Simulation summary

Calculations on LuInO$_{3}$ (R$\bar{3}$) with SevenNet-l3i5 (machine-learned potential) yield a mean atomic volume of 13 Å^3/atom.
With GGA-PBE, we obtain for Co substituting for Si (next to 1 Ge and 3 Si) in GeSi2 (P-3m1) (under -1.2% of biaxial strain in the (0001) plane ({111} on the underlying cubic axes), 1 in 36) (remark: doubtful) a substitutional energy of 1.0 eV.
Calculations on substitutional selenium on the sulfur site in 2H-TaS$_{2}$ (1 in 16) with PBE+D3(BJ) (remark: doubtful) yield a DOS near E$_{F}$ (about ±0.4 eV) of 0.602 states/eV per atom.
Calculations on substitutional bromine on the sulfur site (6-fold site) in a sheet of GeBi$_{2}$S$_{2}$Te$_{2}$ (1 in 8) with GGA-PBE (remark: doubtful) yield a cell spin magnetic moment of 0.000 μB and a maximum spin magnetic moment on a single atom of 0.000 μB.
With GGA-PBE, we obtain for an ultrathin sheet of PbSnI$_{4}$ a computed energy band gap of 2.1 eV.
With PBE+D4, we obtain for CsI (Fm-3m) a v$_{L}$ (polycrystal) of 2.013 km s⁻¹, a transverse wave speed c$_{T}$ in a polycrystalline solid of 1.056 km s⁻¹ and a Debye characteristic temperature from elastic data of 91.01 K. Experiment gives CsI (CsCl structure, Pm-3m) a longitudinal speed of sound of 2.212 km/s (polycrystal, derived from elastic constants and density, VRH average) and a transverse speed of sound of 1.267 km/s (polycrystal, derived from elastic constants and density, VRH average). Experiment gives CsI (Pm-3m) a Debye temperature of 125.6 K (from elastic constants, elastic constants at 4.2 K).
With PBE+D3(BJ), we obtain for substitutional phosphorus on the selenium site in 1T-HfSe$_{2}$ (5.56% P) a computed energy gap between occupied and unoccupied states of 0.000 eV and a computed width of the largest electronic gap close to E$_{F}$ of 0.210 eV. In the lab, undoped HfSe2 (1T octahedral layered, P-3m1) shows a band gap of 1.13 eV.
With DFT-LDA, we obtain for MoGeSi (I4mm) an a of 3.225 Å and a cell length c of 7.955 Å.
With PBE+rVV10L, we obtain for a t-HfO$_{2}$(100) slab (5.3 Å film) a valence band maximum below the vacuum level of 4.5 eV.
Calculations on TaNbCN (Pmm2) with r²SCAN yield a DOS near E$_{F}$ (about ±0.4 eV) of 0.497 states/eV per atom.
With GGA-PBEsol, we obtain for a C40 WSi$_{2}$(0001) slab (8.8 Å film) a workfunction of 4.4 eV. As measured, WSi2 (I4/mmm) has a work function of 4.62 eV.
With MACE-MPA-0 (machine-learned potential), we obtain for a neutral tungsten vacancy (next to 6 Te) in W$_{3}$MoSe$_{5}$Te$_{3}$ (P3m1) (36-atom cell, from the pure elements) (remark: doubtful: it includes the strain energy of another functional's geometry) an E$_{f}$ of 1.1 eV.